First-principles data

MS0 predicts that C6H4Br2O2Te (space group Pc) has a theoretical lowest direct band-gap energy E_dir of 2.615 eV. DD-RSH-CAM gives SiO2 (space group P2_1) a theoretical lowest direct band-gap energy E_dir of 10.80 eV. As measured, SiO2 (P42/mnm) has an optical gap of 8.75 eV (single crystal, 290 K, optical absorption threshold). HSE gives TiPt2Se5Te (space group Cm) a theoretical lowest direct band-gap energy E_dir of 0.727 eV. HSE predicts that Rb2CaSe2O8 (space group R-3m) has a theoretical lowest direct band-gap energy E_dir of 6.002 eV.